First-principles data

compound	space group	system	method	volume [Å³/atom]	observed
ZnIn$_2$Se$_4$ (zinc indium selenide)	#111	biaxially strained by +1% in the (001) plane	optB88-vdW+U	28	unstrained ZnIn2Se4 (I-4): volume 26.60 Å³/atom (diffraction)
ZrNi$_2$P$_2$	#139	biaxially strained by +0.5% in the (100) plane	r2SCAN meta-GGA	13	-
Co$_4$Ni	#71	-	GGA-PBEsol	10	-
Ca$_2$Mg$_2$AsS$_2$Cl	#44	-	r2SCAN+D3(BJ)	21	-
NaAuPbSe$_2$	#13	-	GGA-PBEsol	27	-
TiRu$_2$Al$_3$	#123	-	HISS	14	-
MoNb$_2$N$_3$	#8	-	GGA-PBEsol	10	-
CaMg$_2$Sb$_2$	#164	at a pressure of 4 GPa	PET-OMAD-S (machine-learned potential)	25	CaMg2Sb2 (P-3m1) at ambient pressure: volume 28.51 Å³/atom (diffraction)
ordered Hf$_{0.5}$Zr$_{1.5}$Cu	#99	-	DFT-LDA	18	-
Mg2Zn5S5Te2	R3m	-	GGA-PBEsol	23	-
Cu$_2$GeS$_2$Te	#44	-2% axial strain in the [010] direction	GGA-PBEsol	20	-
PSF$_3$ (trifluorophosphine sulfide)	#31	-	PET-MAD-S 1.6+D3(BJ) (machine-learned potential)	18	-
CuAlSTe	#24	-	GGA-PBEsol	22	-
wurtzite cadmium monosulfide	#186	biaxially strained by +4.5% in the (0001) plane	DFT-LDA	25	unstrained CdS (P63mc): volume 25.12 Å³/atom (diffraction)
Al3N2Sb	P3m1	-	vdW-DF3-opt2	16	-
CaMgGe	P63/mmc	-	SevenNet-0 (machine-learned potential)	23	-